## HfCo₆Ge₆ (No. 191), biaxial ε_∥ = -2.4%, (0001) plane
PBEsol results
a-axis length: 4.860 Å
unit-cell edge length c: 7.783 Å
density ρ: 10.10 g/cc
average nearest-neighbor distance: 2.430 Å
minimum distance from Hf to its nearest neighbors: 2.643 Å
longest Hf–neighbour distance in the first coordination sphere: 3.108 Å

## In₂O₃ (No. 60), biaxial ε_∥ = +1.5%, (001) plane
r2SCAN results
electron effective mass: 0.17 mₑ
lab value: unstrained In2O3 (Ia-3): electron mass = 0.3 m_e (crystalline)

## PrFeB₄ (No. 55)
PBE results
formation energy: -0.43 eV per atom

## ordered PbS₀.₇₅Se₀.₂₅ (No. 6)
PBEsol results
calculated band gap: 0.17 eV

## IrPtSi₂ (No. 11), biaxial ε_∥ = +0.5%, (010) plane
PBEsol results
longest Pt–neighbour distance in the first coordination sphere: 3.010 Å
lattice strain perpendicular to the (010) planes: -0.468 %

## In₅Ga₂SbAs₆ (No. 160)
PBEsol results
formation energy: -0.17 eV per atom

## PbTiO₂Te (No. 25)
revPBE results
remark: doubtful: it includes the strain energy of another functional's geometry
formation energy: -1.38 eV per atom

## CuIn₅Se₈ (No. 111), biaxial ε_∥ = -2%, (001) plane
PET-OMAD-S (machine-learned potential) results
energy relative to the unstrained structure: 3.115 meV/atom
half-trace of the in-plane stress tensor (compression negative): -0.950 GPa

## LaIn₂Sn (No. 123)
TPSS results
remark: doubtful: the k-mesh, or the interpolation on it, may be too coarse
DOS within ~0.2 eV of E_F: 0.640 states/eV per atom
mean carrier speed at the Fermi energy: 4.927 10⁵ m/s

## C (Fd-3m)
PBE results
V/N: 5.7 Å³ per atom
lab value: volume = 5.67 Å³/atom (313 K, diffraction)

## C11b Cr₂Al (No. 139), uniaxial strain ∥ [110]: +2%
PBE results
min. optical phonon freq. at Γ (imag. as negative): 206.4 cm-1

## RuCo₅Ni (No. 8), uniaxial strain ∥ [010]: +1.2%
PET-OMat-S (machine-learned potential) results
energy relative to the unstrained structure: 1.240 meV/atom
uniaxial stress (tension positive): 2.834 GPa

## CdSiSeTe₂ (No. 160), biaxial ε_∥ = -3.6%, (0001) plane
rVV10 results
calculated band gap: 0.00 eV

## ordered Al₀.₂₅In₀.₇₅P₀.₂₅As₀.₇₅ (No. 6), at a pressure of 3 GPa
LAK results
m_h* (harmonic average over directions): 0.205 mₑ

## Pb₄C₃Ge (No. 156)
PBE results
remark: doubtful: it includes the strain energy of another functional's geometry
formation energy: 1.25 eV per atom

## ordered Hf₀.₂₅Zr₀.₂₅Ti₀.₅O₂ (No. 21), biaxial ε_∥ = -1%, (100) plane
PBE results
energy relative to the unstrained structure: 1.726 meV/atom
half-trace of the in-plane stress tensor (compression negative): -1.947 GPa

## SnPtS4, sheet, +2.4% biaxial strain in its plane
HSE06@PBE results
calculated band gap: 2.20 eV

## CdPbSSe (No. 25)
PBEsol results
min. optical phonon freq. at Γ (imag. as negative): 31.25 cm-1

## L12 PtNi3 (Pm-3m)
PBEsol results
DOS within ~0.2 eV of E_F: 1.629 states/eV per atom
mean carrier speed at the Fermi energy: 2.542 10⁵ m/s
spin polarization ratio near the Fermi energy: -61.43 %
G_Hill: 102.0 GPa
Hill Young's modulus E_H: 267.4 GPa
stiffness matrix element C11: 319.2 GPa

## MnGa₂PbO₆ (No. 148), at a pressure of 3 GPa
HSE06 results
calculated band gap: 1.67 eV

## MoS₂, 2D sheet
BLYP results
E_vac − E_CBM: 4.34 eV

## In₃Ga₂AlAs₆ (No. 8)
SCAN results
remark: doubtful: the gap is so narrow that the bands may be inverted
electron effective mass: 0.02 mₑ

## Sn3SSe2 (P-3m1)
HSE06 results
calculated band gap: 0.35 eV

## Li₃In (No. 225)
LAK results
calculated band gap: 0.00 eV

## GeP, 2D sheet, biaxially strained in plane by -1.2%
PBEsol results
E_vac − E_CBM: 3.95 eV

## Pb₂ZrRuO₆ (No. 87)
optB88-vdW results
calculated band gap: 0.00 eV

## ZnSnO₃ (No. 12), uniaxial strain ∥ [010]: -1%
PBE results
electron effective mass: 0.17 mₑ

## SnSi3O8 (C2)
PBE0@PBE results
calculated direct band gap: 6.205 eV

## GeSe, 2D sheet, biaxially strained in plane by +3%
PBEsol results
ionization energy: 4.75 eV

## CdFeZnF₆ (No. 9)
PBE+U results
magnetic moment per atom: 0.44 μB per atom

## Cu3Au-type PtCu₃
LAK results
V/N: 13.2 Å³ per atom

## perovskite-type LaRh₃B
revPBE results
V/N: 16.1 Å³ per atom
lab value: volume = 15.27 Å³/atom (diffraction)